compound  space group  system  theory  remark  result  observed
Ga2AlP2As  P-3m1  at 4.5 GPa  r²SCAN  -  volume 16.6 Å³/atom  -
Ba2Zn3  R-3m, no. 166  -  r²SCAN  -  resistivity times mean free path, ρλ (along c) 25.86 10⁻¹⁶ Ω m²  -
Ta2AgAl  I4/mmm, no. 139  -  LDA  doubtful  mean Fermi velocity 4.293 10⁵ m/s  -
TiMoS4  R3m  -1.6% uniaxial strain along [1-100]  rVV10  -  density of states within about 0.2 eV of the Fermi level 0.313 states/eV per atom; energy relative to the unstrained cell 2.270 meV/atom; uniaxial stress, positive in tension -2.477 GPa  -
Au10CoNi  I4/mmm, no. 139  -  PET-OMat-S (machine-learned potential)  not the ground state  shear modulus (Hill average) 14.39 GPa; Young's modulus (Hill average) 41.72 GPa; elastic constant C11 158.5 GPa; elastic constant C12 117.2 GPa; elastic constant C13 133.1 GPa; elastic constant C33 144.7 GPa  -
Sr2Pt3Ge  R-3m  -  HSE06  -  volume 20.0 Å³/atom  -
CdHg5Te6  P3m1, no. 156  under uniaxial strain of -1.6% in the [0001] direction  PBEsol  without LO-TO splitting  highest zone-center phonon frequency 151 cm-1  -
Sr2Nb2O7  C2/m  -  PBEsol  -  shear modulus (Hill average) 23.36 GPa; Young's modulus (Hill average) 64.15 GPa; Poisson's ratio (Hill average) 0.373; longitudinal speed of sound in a polycrystal 5.332 km/s; transverse speed of sound in a polycrystal 2.400 km/s  -
Ag2SiS3  Cc, no. 9  -  r2SCANh  -  calculated band gap 2.46 eV  -
Ba2H3Br  P-3m1, no. 164  -  r²SCAN  without LO-TO splitting  highest zone-center phonon frequency 901 cm-1  -
ordered Hf0.25Zr0.75B  Cm, no. 8  -  r²SCAN  -  lowest optical phonon at the zone centre (negative if imaginary) 128.7 cm⁻¹  -
Li2PbGeSeS3  Cm  -  r²SCAN  -  calculated band gap 2.34 eV  -
B31 NiSi  -  +2% equibiaxial strain in (100), other strain components zero  HSE06  -  calculated band gap 0.00 eV  unstrained NiSi (Pnma): band gap = 0 eV (a metal, no gap)
TiFeB2  Amm2, no. 38  -  HSE06  -  formation energy -0.59 eV/atom  -
HfIrCu  Cmcm, no. 63  +1.6% biaxial strain parallel to (010)  AM05  -  density of states within about 0.2 eV of the Fermi level 0.583 states/eV per atom; energy relative to the unstrained cell 6.728 meV/atom; mean in-plane stress, positive in tension 4.384 GPa  -
MgCd2Zn3Se6  Cm  -  r2SCAN+D3(BJ)-ATM  -  hole mass (harmonic mean over directions) 0.355 m_e  -
Al3P2As  I-4m2, no. 119  +2% biaxial strain parallel to (001)  r²SCAN  -  volume 21.7 Å³/atom  -
Cu4Pt  C2/m, no. 12  -  HSE06  doubtful: it includes the strain energy of another functional's geometry  formation energy -0.13 eV/atom  -
Cs2H2FBr3  Fmm2  -  PBEsol  -  formation energy -1.48 eV/atom  -
LaYSbBi  Cm, no. 8  -  PET-OMAD-S (machine-learned potential)  -  volume 32.2 Å³/atom  -
Zr4FePd  P4/mmm, no. 123  -  r²SCAN  -  volume 19.3 Å³/atom  -
MgZnHfTiN4  P2/m, no. 10  -  r²SCAN  without LO-TO splitting  highest zone-center phonon frequency 703 cm-1  -
ordered K0.75Rb0.25Br  Cmmm, no. 65  -  LDA  -  mean electron effective mass 0.36 m_e  -
In2Sb2S3Se3  R3m  +2% biaxial strain in the (0001) plane, other dimensions held  rVV10  without LO-TO splitting  highest zone-center phonon frequency 240 cm-1  -